Computed values

revPBE run on PtPdSe₄ (P2₁/c), (0 1 0) surface, 5.8 Å film finished: work function = 4.85 eV
MEAM (force field) run on nitinol (P4/mmm) finished: volume = 13.5 Å3/atom [expt.: TiNi (P21/m): volume 13.64 Å³/atom (diffraction)]